Calculated properties

Within LDA, a mercury substitutional on gallium in ordered In0.75Ga0.25P (Pm) (1 in 4) is found to have a calculated largest gap near E_F of 0.398 eV and a calculated HOMO-LUMO gap of 0.000 eV. Measurements on In0.75Ga0.25P (P63mc) find a band gap of 1.6 eV (nanostructure, 10 K, photoluminescence assigned to band-to-band emission).

Within HSE06, Cd2Sn2PSb3 (C2) is found to have a calculated largest gap near E_F of 0.359 eV and a calculated HOMO-LUMO gap of 0.359 eV.

Within HISS, Co substituting for Mg in MgCN2 (R-3m) (1 in 16) is found to have a calculated largest gap near E_F of 5.087 eV, a calculated HOMO-LUMO gap of 5.087 eV, a net spin magnetic moment per cell of 3 μB and a maximum atom-resolved spin moment of 2.715 μB.

Within HSE06, a neutral missing indium atom (site 1 of 4) in In4Ga3PAs6 (P1) (28-atom cell) is found to have a calculated largest gap near E_F of 0.472 eV and a calculated HOMO-LUMO gap of 0.000 eV.

Within HSE06, an iron substitutional on tin in Sr2SnO4 (strontium tin oxide) (Cmce) (1 in 4) is found to have a calculated largest gap near E_F of 1.639 eV, a calculated HOMO-LUMO gap of 1.639 eV, a net spin magnetic moment per cell of 4 μB and a maximum atom-resolved spin moment of 3.491 μB. Experimentally, undoped Sr2SnO4 (Cmce) has an optical gap of 4.6 eV (roughly, at an unstated temperature, by optical absorption).

Within N12, ordered AlP0.5As0.5 (Pca2_1) is found to have a calculated largest gap near E_F of 0.717 eV and a calculated HOMO-LUMO gap of 0.717 eV.

A zinc substitutional on copper (site 2 of 3) in Ag3Cu3P2S8 (P1) (1 in 6) was studied in DD-r2SCANH (remark: doubtful), where its calculated largest gap near E_F equals 1.202 eV. As measured, undoped Ag1.5Cu1.5PS4 (alloy, Pmn21) has a band gap of 2.37 eV (diffuse reflectance).

Within r2SCANh, a tin substitutional on silicon (site 2 of 2) in kyanite (Al2SiO5) (1 in 4) is found to have a calculated largest gap near E_F of 5.791 eV and a calculated HOMO-LUMO gap of 5.791 eV. As measured, undoped Al2SiO5 (kyanite, P-1) has a band gap of 9.4 eV (300 K, normal-incidence specular reflectance).

Within PBEsol+D3(BJ), a bismuth substitutional on antimony in B5P2AsSb2 (C2) (1 in 8) is found to have a calculated largest gap near E_F of 1.050 eV and a calculated HOMO-LUMO gap of 1.050 eV.

A cobalt substitutional on zinc (6-fold site) in Zn2TiO4 (zinc titanium oxide) (P4_322) (1 in 8) was studied in DD-RSH-CAM, where its calculated largest gap near E_F equals 5.331 eV, its calculated HOMO-LUMO gap equals 5.331 eV, its net spin magnetic moment per cell equals 3 μB and its maximum atom-resolved spin moment equals 2.782 μB. Measurements on undoped Zn2TiO4 (cubic inverse spinel, Fd-3m) find an optical gap of 3.44 eV (direct Tauc plot, phase assigned within multiphase powder, diffuse reflectance Tauc plot).

Gd substituting for La in La2Zr2O7 (Fd-3m) (1 in 8) was studied in HSE06, where its calculated largest gap near E_F equals 5.364 eV, its calculated HOMO-LUMO gap equals 5.364 eV, its net spin magnetic moment per cell equals 7 μB and its maximum atom-resolved spin moment equals 6.921 μB.

Na3MoO3F3 (R3) was studied in HSE06, where its calculated largest gap near E_F equals 5.716 eV and its calculated HOMO-LUMO gap equals 5.716 eV.